K2SiO3 (P21/c) by BEEF-vdW → formation energy from the elements -2.4 eV atom⁻¹ [measured: K2SiO3 (orthorhombic): formation enthalpy = -1589.9 kJ/mol (298 K)]
CuCa2O3 (Immm) by optB86b-vdW → volume per atom 12 Å³ per atom [measured: volume = 12.56 Å³/atom (diffraction)]
SnZr2C MAX phase (P63/mmc) by vdW-DF3-opt2 → bulk modulus 136 GPa
CeOs4P12 (Im-3) by AM05 → lattice constant a 8.026 angstrom [measured: a = 8.063 Å (X-ray diffraction)]